perovskite strontium tin oxide in Pnma by DFT (r2SCAN) → ε∞ (r2SCAN) 3.96
Gd3InO6 in R-3, temperature: 300 by hybrid DFT (HSE06) → four-phonon scattering rate normalized to the total rate for heat-carrying phonons at 300 K (BTE at the HSE06 level) 2.9 %, phonon mean free path at which the normalized cumulative κL reaches 0.5 (BTE with HSE06, T = 300 K) 109.2 nm
monoclinic hafnium tungstate in C2/m by r²SCAN+rVV10 → net magnetic moment μ 0.0 Bohr magnetons per atom
Ag2ZnGeTe4 in I-4 by DFT (r2SCAN) → G 17 GPa, modulus of elasticity 45 GPa
galaxite (manganese(II) aluminate) by r²SCAN+rVV10 (remark: without scattering by spins) → lattice thermal conductivity κa at 300 K from r2SCAN BTE calculations 17.75 W m⁻¹ K⁻¹, lattice thermal conductivity along the b axis at 300 K (BTE, r2SCAN) 17.75 W m⁻¹ K⁻¹, c-axis lattice thermal conductivity at 300 K from the Boltzmann transport equation with r2SCAN 17.75 W m⁻¹ K⁻¹, isotopically pure average lattice thermal conductivity at 300 K (r2SCAN, BTE) 17.76 W m⁻¹ K⁻¹, largest eigenvalue of κ_lat (r2SCAN, phonon BTE, T = 300 K) 17.75 W m⁻¹ K⁻¹
monoclinic RhNiLa2O6(010) surface in P21/c by DFT (r2SCAN) → surface energy σ 1.4 J/m²
tetragonal Al4V2Sc in I4/mmm by DFT (r2SCAN) → a* − b* -11.5
trigonal Bi2Mn2Ba in P-3m1 by Boltzmann equation in r²SCAN (remark: without scattering by spins) → ratio of maximum to minimum directional lattice thermal conductivity at 300 K from the Boltzmann transport equation with the r2SCAN functional 1.17, smallest eigenvalue of the κL tensor at 300 K (r2SCAN-BTE) 4.18 W m⁻¹ K⁻¹, average lattice thermal conductivity at 300 K (r2SCAN) 4.65 W m⁻¹ K⁻¹
α-V2O5 in Pmmn by hybrid DFT (HSE06) → calculated direct band gap 3.74 eV; vs experimental value: smallest direct gap = 2.3 eV (powder, diffuse reflectance)
Zr4BN2 in Cmcm by DFT (r2SCAN) → intrinsic coherence length ξ0 from r²SCAN 2359 nm, λL (clean limit) 80 nm, electron–phonon coupling constant times mean square phonon energy in r2SCAN 482 meV², Allen-Dynes logarithmic average frequency ωln calculated with the r2SCAN functional 27.7 meV
monoclinic ordered SrSe0.25S0.75 in C2/m by r²SCAN's bands fitted to HSE06's (with spin-orbit coupling) → Eg of the adopted band structure in HSE06 with spin-orbit interaction 3.20 eV
V7Mo in R-3m by DFT (r2SCAN) → net magnetic moment μ 0.0 Bohr magnetons per atom
monoclinic Ge3AsP2 in C2/m by r²SCAN+rVV10, at 300 K with vibrations → V(300 K) from r2SCAN with phonon contributions 22.39 A^3/atom
orthorhombic Ta3B4 in Immm by DFT (r2SCAN) → volume per atom 10 A^3/atom; vs experimental value: volume = 10.30 Å³/atom (diffraction)
monoclinic Mg2Ge3O8 in C2/m by DFT (r2SCAN) → bulk elastic modulus 162 GPa
rhombohedral Ni4P3S5 in R3 by DFT (r2SCAN) → bulk elastic modulus 108 GPa
cubic Al6Mg4O13 in I-43m by r²SCAN+rVV10 → G 50 GPa, modulus of elasticity 131 GPa
hexagonal Hf5Sb3N in P63/mcm by DFT (r2SCAN) → net magnetic moment μ 0.0 Bohr magnetons per atom
orthorhombic Cu3NiLi in Cmcm by DFT (r2SCAN) → theoretical density 7.57 g/cm^3, energy relative to competing phases 57 meV per atom, atomization energy per atom 3.55 eV atom⁻¹, density of states at the Fermi energy 0.36 per eV per atom
monoclinic ZrPbO4 in P2/c, temperature: 900, bands: hse06, carriers: electrons, doping: 19 by perturbation theory (r²SCAN) → high-frequency dielectric constant used as input to AMSET 5.4
orthorhombic ordered SnSe0.5S0.5 in Pmc21 by perturbation theory (r²SCAN) → high-frequency dielectric constant used as input to AMSET 13.9
rhombohedral Co4MnTi3 in R-3m by DFT (r2SCAN) → theoretical density 6.97 g/cm^3, energy relative to competing phases -5 meV per atom, atomization energy per atom 4.93 eV atom⁻¹, density of states at the Fermi energy 0.40 per eV per atom
orthorhombic In4Ba5Te4S7 in Imm2 by HSE06+D3 → net magnetic moment μ 0.0 Bohr magnetons per atom
monoclinic W2Y5O12 in C2/m by r²SCAN+U → volume per atom 13 A^3/atom